wadsleyite (Mg2SiO4) (Imma): calculated and measured properties

Volume: calculated: DFT (PBEsol) 9.658 Å³/atom; r2SCAN+D3(BJ) 9.496 Å³/atom; MACE-MPA-0 (machine-learned potential) 9.982 Å³/atom; CHGNet 0.3.0+D3(BJ) (machine-learned potential) 9.666 Å³/atom; r2SCAN+rVV10 9.54 Å³/atom; rigid-ion Morse (force field) 9.88 Å³/atom; HSE06 hybrid DFT 9.607 Å³/atom; r2SCAN meta-GGA 9.6 Å³/atom; SevenNet-l3i5 (machine-learned potential) 9.958 Å³/atom; PET-OMAD-S (machine-learned potential) 9.688 Å³/atom | measured: 9.61 Å³/atom (diffraction)
Density: calculated: r2SCAN+rVV10 3.5 g/cm³; DFT (PBEsol) 3.456 g/cm³; r2SCAN meta-GGA 3.47 g/cm³; HSE06 hybrid DFT 3.474 g/cm³ | measured: 3.47 g/cm³ (β, 298 K)
Debye temperature: calculated: r2SCAN meta-GGA 893 K | measured: 888 K (β, from elastic constants, from room-temperature mean sound velocity)